Calculated properties

Task: estimate the full matrix elements in PBEsol, on HSE06's bands result for rhombohedral ordered In1.5Al0.5O3 [R-3, No. 148] (carriers: electrons).
Answer: electron mobility μe (full matrix elements) 390 cm²/(V s)

Task: estimate the HSEsol result for rhombohedral Rh2O3 [R-3c, No. 167].
Answer: cell volume per atom 10.2 Å3/atom

Q: What does r2SCAN give for Tc4Os4CN [P-6m2]?
A: The mass density is 15.90 g cm⁻³, the E_hull (compound itself excluded from the hull) is 24 meV/atom, the atomisation energy per atom is 7.09 eV atom⁻¹ and the electronic DOS g(EF) is 0.45 per eV per atom.

Q: What does r2SCAN give for orthorhombic AlSnO2(BO3) [Cmc21, No. 36]?
A: The cell volume per atom is 10.1 Å3/atom.

Q: What does Boltzmann equation in r2SCAN+U give for orthorhombic VO2 [Pbca, No. 61] (temperature: 300) (remark: without scattering by spins)?
A: The average κ_lat (r2SCAN+U, 300 K) is 12.56 W/(m·K), the minimum over directions of the lattice thermal conductivity κl at 300 K from Boltzmann transport using r2SCAN with a Hubbard U correction is 11.34 W/(m·K) and the lattice thermal conductivity anisotropy κ_max/κ_min at 300 K (r2SCAN+U, BTE) is 1.21.
Experiment gives VO2 (P21/c) a thermal conductivity of 3.5 W/(m K) (polycrystal, 99% dense, 295 K, laser flash).

Q: What does Boltzmann equation in the hybrid HSE06 give for triclinic NiGaO3 [P-1, No. 2]?
A: The fractional contribution of the wave-like channel to κph at T = 300 K (BTE, HSE06 force constants) is 3.00 % and the average phonon linewidth-to-frequency ratio at 300 K from the Boltzmann transport equation with HSE06 is 1.50 %.

Q: What does Boltzmann equation in PET-MAD, on a structure that the potential relaxed and DFT didn't give for ZnGa2ON2 [P3m1] (temperature: 300, grain: 20)?
A: The κC/(κP + κC) at 300 K (phonon BTE, ML potential) is 0.56 %, the four-phonon scattering fraction for heat-carrying phonons at 300 K (BTE, MLIP) is 5.6 %, the phonon mean free path at 50% cumulative lattice thermal conductivity at 300 K (BTE, machine-learning potential) is 215.6 nm, the MLIP lattice thermal conductivity in the a direction at 300 K from the phonon BTE is 70.10 W/(m·K), the κph,b (300 K, MLIP + BTE) is 70.10 W/(m·K) and the κph ∥ c (300 K, BTE, ML potential) is 56.60 W/(m·K).

Task: estimate the r2SCAN+rVV10 result for trigonal WBSe3 [P-3m1, No. 164].
Answer: mass density 7.58 g cm⁻³, E_hull (compound itself excluded from the hull) 7 meV/atom and atomisation energy per atom 5.02 eV atom⁻¹

Task: estimate the r2SCAN result for Ga2VO4 [Imma].
Answer: heat of formation -2.14 eV atom⁻¹

Task: estimate the r2SCAN+U result for monoclinic BiFeO3 [Cc, No. 9].
Answer: calculated direct band gap 2.72 eV

Q: What does r2SCAN give for tetragonal Pt2TiO6 [P42/mnm, No. 136] (temperature: 300)?
A: The c-axis lattice thermal conductivity at 300 K from the Boltzmann transport equation with r2SCAN is 32.79 W/(m·K).

Q: What does r2SCAN+rVV10 give for trigonal PoTe [P3221, No. 154]?
A: The bulk modulus B is 31 GPa.

Q: What does r2SCAN give for the (01-12) surface of KMg2ScS4 [P-3m1]?
A: The E_vac − E_VBM is 4.78 eV.

Task: estimate the HSE06 with spin-orbit coupling result for Sr6BiS2ClF10 [I4mm].
Answer: difference between the minimum direct gap and the fundamental gap (HSE06+SOC) 0.01 eV

Task: estimate the r2SCAN+rVV10 result for tetragonal Li7MgCu4Ge3Si [P-42m, No. 111].
Answer: magnetic moment per atom 0.00 μB per atom

Q: What does r2SCAN give for hexagonal Zr5RuSb3 [P63/mcm, No. 193]?
A: The elastic shear modulus is 40 GPa and the modulus of elasticity in tension is 109 GPa.

Q: What does PBEsol give for cubic CaY3Te4 [Pm-3m, No. 221]?
A: The magnetic moment per atom is 0.00 μB per atom.

Q: What does HSE06 give for Al2PSe [P-3m1]?
A: The calculated VBM–CBM gap is 1.74 eV.

Q: What does r2SCAN give for hexagonal CaCu2 [P63/mmc, No. 194]?
A: The mass density is 5.39 g cm⁻³, the E_hull (compound itself excluded from the hull) is 33 meV/atom, the atomisation energy per atom is 3.37 eV atom⁻¹ and the electronic DOS g(EF) is 0.45 per eV per atom.

Q: What does HSE06 give for orthorhombic AlGe2P [Pmm2, No. 25] (temperature: 300)?
A: The mean phonon thermal conductivity κph at 300 K for isotopically pure material (Boltzmann transport, HSE06) is 29.16 W/(m·K), the four-phonon scattering fraction for heat-carrying phonons at 300 K (BTE, HSE06) is 7.4 %, the HSE06 BTE mean free path Λ50 at 50% thermal conductivity accumulation at 300 K is 194.5 nm and the relative increase in HSE06 κph at T = 300 K with all elements monoisotopic is 8.4 %.

Q: What does r2SCAN+D4 give for rhombohedral AlSiSe [R-3m, No. 166]?
A: The magnetic moment per atom is 0.00 μB per atom.

Task: estimate the PBEsol result for rhombohedral Li2PtGe2 [R-3m, No. 166].
Answer: cell volume per atom 14.2 Å3/atom

Q: What does r2SCAN+U give for orthorhombic NaCoO2 [Pna21, No. 33]?
A: The cell volume per atom is 13.3 Å3/atom.

Q: What does perturbation theory (r2SCAN) give for orthorhombic CdAs2 [Pna21, No. 33] (temperature: 300, bands: hse06, carriers: holes, doping: 19)?
A: The high-frequency dielectric constant used as input to AMSET is 10.5.

Q: What does PBEsol, with HSE06's band energies give for tetragonal Al2GeTe [I-42d, No. 122] (carriers: holes)?
A: The mobility of holes along the most favourable axis, computed using full matrix elements is 430 cm²/(V s), the in-plane hole mobility (ab plane of a tetragonal, trigonal or hexagonal crystal) is 430 cm²/(V s), the c-axis hole mobility (tetragonal, trigonal or hexagonal crystal) is 280 cm²/(V s), the p-type weighted mobility μp(md*/m0)^(3/2) is 88 cm²/(V s), the momentum scattering time of holes is 98 fs and the p-type Seebeck coefficient magnitude predicted by that model for 10¹⁸ carriers/cm³ is 340 μV/K.

Task: estimate the r2SCAN result for cubic Li2PdAs [F-43m, No. 216].
Answer: magnetic moment per atom 0.00 μB per atom

Task: estimate the r2SCAN result for CdSc2O4 [Pnma].
Answer: mass density 5.39 g cm⁻³ and E_hull (compound itself excluded from the hull) 60 meV/atom

Task: estimate the r2SCAN+rVV10 result for 2H-MoS2 [P63/mmc].
Answer: calculated direct band gap 1.74 eV and calculated band gap including spin-orbit coupling 1.01 eV

Task: estimate the r2SCAN, for the best-conducting or the mean polarisation result for CuAl3 [Cmcm].
Answer: first plasmon energy Ep (best-conducting or mean polarisation) 16.05 eV

Q: What does G0W0@r2SCAN give for WRe2Al [Fm-3m]?
A: The G0W0 electron lifetime at 2 eV is 10.5 fs, the hot-electron inelastic mean free path at 2 eV calculated with G0W0 is 4.3 nm, the hot-electron inelastic mean free path at 5 eV calculated with G0W0 is 2.2 nm, the inelastic lifetime τ of 2 eV holes in the G0W0 approximation is 7.0 fs and the inelastic mean free path (IMFP) of 2 eV holes from G₀W₀ is 2.3 nm.

Q: What does r2SCAN give for TlNbO3 [Fd-3m]?
A: The mass density is 7.55 g cm⁻³ and the atomisation energy per atom is 5.73 eV atom⁻¹.

Task: estimate the HSE06 result for rhombohedral MgZnTi2O6 [R3, No. 146].
Answer: cell volume per atom 10.2 Å3/atom